First-principles data

PET-OMat-S (machine-learned potential) gives tetragonal Al3PAs2 (I-4m2) a volume per atom of 22.6 Å3/atom.
HISS+SOC gives Rh2CdHg3 (Cmmm) (+1.5% uniaxial strain along [010]) a volume per atom of 17.7 Å3/atom.
AM05 gives MgHg3S2Se2 (R3m) a volume per atom of 26.7 Å3/atom.
HSE06+D3(BJ) predicts that Hg2TeSe (Pmn21) has a volume per atom of 28.7 Å3/atom.
MACE-MPA-0+D3(BJ) (machine-learned potential) gives trigonal SrCa2O3 (P-3m1) (under an applied pressure of 3 GPa) a volume per atom of 14.4 Å3/atom.
DFT (r2SCAN) predicts that orthorhombic ordered Ba0.25Sr0.5Ca0.25Se (Cmmm) (+0.75% (010) biaxial strain) has a volume per atom of 31.4 Å3/atom.
DFT (r2SCAN) gives trigonal NbW3TiC5 (P3m1) a volume per atom of 10.7 Å3/atom.
DFT (PBEsol) gives tetragonal ordered Cd0.25Hg0.25Zn0.5Se (I-4) a volume per atom of 25.2 Å3/atom.
rMS-RPBEl predicts that LaCuAl2Ga (I4mm) (+1.5% biaxial strain in the (001) plane) has a volume per atom of 19.7 Å3/atom.
PET-OMat-S (machine-learned potential) gives hexagonal BaAu2Cu3 (P6/mmm) a volume per atom of 19.6 Å3/atom.
BEEF-vdW predicts that LaCo2B2 (I4/mmm) has a volume per atom of 13.3 Å3/atom.
PET-OMAD-S (machine-learned potential) gives orthorhombic titanium monosilicide (Cmcm) a volume per atom of 14.5 Å3/atom.
DFT (r2SCAN) gives TiPd5 (Cmmm) a volume per atom of 14.8 Å3/atom.
PET-OMat-S (machine-learned potential) gives tetragonal Cr2In (I4/mmm) a volume per atom of 14.8 Å3/atom.
r2SCAN+SOC predicts that rhombohedral CaAg2Ga (R-3m) has a volume per atom of 21.8 Å3/atom.
DFT (PBEsol) predicts that trigonal Ru2NiAl3 (P-3m1) (+4.5% (0001) biaxial strain) has a volume per atom of 13.5 Å3/atom.
HSE03 gives orthorhombic V6Mo3ZnW2 (Immm) a volume per atom of 14.1 Å3/atom.
DFT (PBEsol) predicts that orthorhombic ordered Ga0.375Al0.625 (Cmmm) has a volume per atom of 16.6 Å3/atom.
r2SCAN+D3(BJ) predicts that monoclinic methane (C2/c) (under an applied pressure of 8 GPa) has a volume per atom of 5.6 Å3/atom.
r2SCAN+D3(BJ) predicts that triclinic ordered AlTeBr0.5I0.5 (P1) has a volume per atom of 36.0 Å3/atom.
DFT (r2SCAN) gives orthorhombic MgCaO2 (Pmmn) a volume per atom of 11.6 Å3/atom.
DFT (r2SCAN) predicts that tetragonal RuTiAl (I4mm) has a volume per atom of 14.7 Å3/atom.
r2SCAN+rVV10 predicts that orthorhombic CoAg5 (Cmmm) (remark: not the ground state) has a volume per atom of 16.2 Å3/atom.
DFT (PBEsol) predicts that rhombohedral InAu2Sb (R-3m) (+0.8% uniaxial deformation along [1-100]) has a volume per atom of 22.3 Å3/atom.
DFT (PBEsol) gives tetragonal SnTiGe2Te2 (P4mm) a volume per atom of 21.9 Å3/atom.
PET-MAD-S 1.6 (machine-learned potential) gives tetragonal ordered InP0.4As0.2Sb0.4 (I-4m2) a volume per atom of 29.7 Å3/atom.
N12 predicts that rhombohedral ordered Cd0.4Zn0.6S0.4Te0.6 (R3m) (under an applied pressure of 0.5 GPa) has a volume per atom of 26.6 Å3/atom.
DFT (r2SCAN) predicts that orthorhombic CSi4 (Imm2) has a volume per atom of 15.6 Å3/atom.
r2SCAN+rVV10 gives cubic perovskite strontium metasilicate (-1.5% uniaxial deformation along [110]) a volume per atom of 9.7 Å3/atom. Experimentally, unstrained SrSiO3 (C2/c) has a volume of 14.87 Å³/atom (293 K, diffraction).
HISS predicts that tetragonal Sc6Co3NiZn2 (I4mm) (remark: doubtful) has a volume per atom of 17.4 Å3/atom.
DFT (r2SCAN) gives tetragonal yttrium oxytelluride (I4/mmm) (under an applied pressure of 2.5 GPa) a volume per atom of 18.7 Å3/atom.
HISS gives Zr2VC (P-6m2) a volume per atom of 16.0 Å3/atom.